Simulation summary

rhombohedral calcium carbodiimide (R-3m, rhombohedral), +4.5% [0001] uniaxial strain, lateral dimensions fixed / PBEsol / energy difference ΔE with respect to the unstrained lattice: 18.51 meV/atom / σ_uniaxial (tensile > 0): 9.261 GPa
rhombohedral ordered GeS0.5Te0.5 (R-3m, rhombohedral) / PBE (remark: doubtful: the gap is so narrow that the bands may be crossed or inverted) / calculated smallest direct gap: 0.072 eV
hexagonal osmium (P6_3/mmc, hexagonal), at 6 GPa / r2SCAN / mean atomic volume: 13.9 A^3/atom; vs measured: Os (P63/mmc) at ambient pressure: volume = 13.98 Å³/atom (diffraction)
c-boron nitride, (110)-plane biaxial strain: +3% / HSE06@PBE / calculated smallest direct gap: 9.703 eV; vs measured: BN (hexagonal (layered), P63/mmc): smallest direct gap = 6.42 eV (film, 300 K, photocurrent excitation spectroscopy)
trigonal AgCuAl3 (P3m1, trigonal) / EAM (force field) / mean atomic volume: 17.2 A^3/atom
zircon-type lutetium orthoarsenate / PBEsol / incompressibility: 147 GPa
cubic ScCuSn (F-43m, cubic) / PET-OMAD-S (machine-learned potential) / incompressibility: 82 GPa
rock-salt zinc monoselenide / PBE / average Fermi velocity: 4.942 10⁵ m/s